Computed values

Task: estimate the r2SCANh result for paraelectric LiTaO3.
Answer: volume 10.5 Å³/atom
Measurements on LiTaO3 (R3c) find a volume of 10.57 Å³/atom (293 K, diffraction).

Task: estimate the r2SCAN+U result for BiCoO(PO4) in P21/c.
Answer: min ω_opt(Γ) 47 cm⁻¹

Q: What does r2SCAN give for chalcopyrite BeSiAs2?
A: The E_form is -0.30 eV atom⁻¹.

Q: What does r2SCAN give for Nb4CN2 in No. 10?
A: The E_form is -0.92 eV atom⁻¹.

Task: estimate the HSE06 result for HfTi2O6 in No. 14 (non-spin-polarized).
Answer: volume 10.3 Å³/atom

Q: What does r2SCAN give for Ir2Sb5As in No. 12?
A: The shear modulus μ is 70 GPa and the Young's modulus E is 174 GPa.

Task: estimate the Boltzmann equation in r2SCAN+U result for Ba2MoO5 in No. 19 (temperature: 300).
Answer: average lattice thermal conductivity at 300 K from the Boltzmann transport equation with r2SCAN+U 1.34 W/(m K), r2SCAN+U BTE phonon thermal conductivity κph in the direction of poorest heat conduction at 300 K 1.13 W/(m K), ratio of maximum to minimum directional lattice thermal conductivity at 300 K from the Boltzmann transport equation with r2SCAN+U 1.54, mean relative phonon linewidth at 300 K (r2SCAN+U) 3.7 % and proportion of κ_lat carried by intermode tunnelling at 300 K calculated with r2SCAN+U 30 %

Task: estimate the r2SCAN result for PdSn2O6 in No. 136.
Answer: volume 11.6 Å³/atom